crystal, symmetry, case, experiment, method, result
SnCd2Pb2S5, "R3m, #160", -, -, PET-OMAD-S (machine-learned potential), E_form -0.52 eV per atom
ordered AlP0.5As0.5, "R3m, #160", ε_biax = +2.4% in the (0001) plane, -, PBE+D3(BJ), volume 22.3 Å³/atom
lithium niobate, "R3c, #161", at 12 GPa, "LiNbO3 (R3c) at ambient pressure: smallest direct gap 4.0 eV (single crystal, 298 K, direct transition)", HSE06@PBE, calculated smallest valence-to-conduction band gap at the same k-point 5.704 eV
Cu8Ni3Co, "Pm-3m, #221", -, -, PBE, density of states within about 0.4 eV of the Fermi energy 0.878 states/eV per atom; DOS spin polarization near EF -25.02 %; maximum spin magnetic moment on a single atom 1.625 μB
rhombohedral graphite (carbon), -, initial space group C2/m, "C (diamond, Fd-3m): shear modulus 530.6 GPa (300 K), Young's modulus 1000 GPa (298 K), Poisson's ratio 0.07 (indenter)", optB88-vdW, Hill-averaged shear modulus GH 118.1 GPa; Hill Young's modulus EH 286.4 GPa; energy relative to the P63/mmc phase -0.09 meV/atom; VRH Poisson's ratio 0.212
BN, F-43m, +2.4% uniaxial strain along [110], unstrained BN (F-43m): electronic permittivity 4.46, r2SCAN, min. optical phonon freq. at Γ (imag. as negative) 977.0 1/cm; mean clamped-ion dielectric constant 4.482
ZrTiO4, P-4m2, at 6 GPa, "ZrTiO4 (alloy, Pbcn) at ambient pressure: band gap 3.65 eV (diffuse reflectance at room temperature)", PBEsol, calculated energy gap 2.42 eV
CaSrFeBiO6, F-43m, at 4 GPa, -, PBEsol, total magnetic moment per atom 0.29 μB/atom
Pt2Mo-type VNi2, Immm, -1% uniaxial strain along [100], -, SCAN, calculated energy gap 0.00 eV
ordered InP0.2As0.2Sb0.6, "R3m, #160", -, -, PET-OMat-S (machine-learned potential), volume 33.1 Å³/atom
Ni2Cr3NbC, "Fd-3m, #227", -, -, PBE, a 10.93 Å
GeC3O8, "C2, #5", -, -, r2SCAN, calculated smallest valence-to-conduction band gap at the same k-point 5.045 eV